Calculated properties

Within DFT-r2SCAN, ScCoSn [#62] is found to have a magnetization M of 0.00 μB/atom.
Within r2SCAN+rVV10, Y4N2S3 [P-3m1] is found to have a conduction-band effective mass of 0.61 m_e.
Within DFT-r2SCAN, K3AlSb2O6 [P-3m1] is found to have a theoretical band gap Eg of 2.86 eV.
Within r2SCAN+rVV10, AgAlI4 [#63] is found to have a volume per atom of 36.2 Å^3/atom.
Pt3Si [#140] was studied in DFT-r2SCAN, where its magnetization M equals 0.00 μB/atom.
Within r2SCAN+rVV10, LaPbSbTe [#123] is found to have a magnetization M of 0.00 μB/atom.
Li2H [#166] was studied in linear response in PBEsol, where its dimensionless e-ph coupling constant equals 0.50.
BiTaO4 [#13] was studied in r2SCAN+rVV10, where its energy relative to the most stable decomposition products equals 24 meV/atom.
Within r2SCAN+rVV10, LiS4Cl [#5] is found to have a ΔHf of -0.62 eV/atom.
Within DFT-r2SCAN, CaZnSi [P63/mmc] is found to have an energy width of the hyperbolic regime of 0.00 eV, a C* of 13, a color coordinate L* of 80, a CIE a* of -4, a CIE b* of 12 and a minimum plasma energy over polarizations of 1.21 eV.
Within r2SCAN, from the optical spectrum, LiRuIn2 [#225] is found to have an ωp,intra of 6.08 eV.
Within DFT-PBEsol, ThSnSe [#129] is found to have a ΔHf of -1.26 eV/atom.
Li5Pd2Ga [#115] (wavelength: 633, thickness: 10) was studied in PBEsol, for the best-conducting or the mean polarisation, where its lowest plasmon energy for the electric field along the most conductive direction or averaged over directions equals 6.62 eV.
Within DFT-r2SCAN, trirutile MgSb2O6 is found to have an ion-clamped dielectric constant of 3.82, a min ω_opt(Γ) of 114 1/cm, a highest optical phonon frequency for q → 0 including the nonanalytic term of 799 1/cm and an average frequency of the IR-active modes of 340 1/cm.
Mn2SeS [#166] was studied in r2SCAN+rVV10, where its volume per atom equals 18.3 Å^3/atom.
Within DFT-r2SCAN, La3ThSb2 [#115] is found to have a site magnetic moment (max.) of 0.20 μ_B, a magnetization of 0.07 T, an absolute spin polarisation at the Fermi level of 37 % and a FM stabilisation energy against the most favourable competing order of 6.2 meV per magnetic atom.
Within r2SCAN+rVV10, Mg2Zn2Nb2O9 [#165] (nonmagnetic calculation) is found to have a volume per atom of 10.7 Å^3/atom.
Within DFT-r2SCAN, AcBiSe [#139] is found to have a flat-surface solar absorptance of 46 %, a visible light transmission (VLT) at 200 nm film thickness of 4 % and an ωp,mid/ωp,max (principal values) of 1.
Within DFT-HSE06, Cu2GaAlTe4 [I-4] is found to have a volume per atom of 27.7 Å^3/atom.
Within DFT-PBEsol, KCdScTe3 [Cmcm] is found to have a theoretical band gap Eg of 0.86 eV.
CsK2CuSi4 [Ama2] was studied in DFT-PBEsol, where its magnetization M equals 0.00 μB/atom.
K3Sc2V3O12 [#15] was studied in DFT-r2SCAN, where its static dielectric constant κ equals 11.5.
Li2GeS3 [C2/m] was studied in DFT-r2SCAN, where its bulk elastic modulus equals 36 GPa.
HfTiRu2 [#225] was studied in DFT-PBEsol, where its resistivity ρ at 300 K equals 8.5 uOhm cm.
Within r2SCAN+U, alpha-CdUO4 is found to have a volume per atom of 12.6 Å^3/atom. Measurements on CdUO4 (Cmmm) find a volume of 14.09 Å³/atom (diffraction).
Mg6Ta2SiC [P3m1] was studied in DFT-r2SCAN, where its flat-surface solar absorptance equals 25 %, its LSPR quality factor −ε′/ε″ (λ = 532 nm) equals 1.21, its R at 532 nm equals 75 %, its visible light transmission (VLT) at 10 nm film thickness equals 21 % and its reflectance contrast between polarisations at 532 nm equals 3 points.
Within DFT-r2SCAN, SnGe2O6 [#162] is found to have an electronic dielectric permittivity εel (r2SCAN meta-GGA) of 4.07.
Within DFT-r2SCAN, Ta7Bi [#200] is found to have a volume per atom of 18.8 Å^3/atom.
Within DFT-r2SCAN, CsLiWO4 [P63] is found to have a theoretical band gap Eg of 5.40 eV.
Mg2BeP2 [#156] was studied in r2SCAN with independent particles and HSE06's gap, where absorption reaches 1 per μm (remark: by direct transitions alone, 1.40 eV above the indirect gap), where its optical absorption edge taken at α = 1 μm⁻¹ equals 2.83 eV.
Within r2SCAN+rVV10, CuSeCN [#186] is found to have a static dielectric constant κ of 5.4.
delafossite CuCoO2 was studied in DFT-r2SCAN, where its ion-clamped dielectric constant equals 10.44, its min ω_opt(Γ) equals 145 1/cm, its highest optical phonon frequency for q → 0 including the nonanalytic term equals 743 1/cm and its average frequency of the IR-active modes equals 452 1/cm.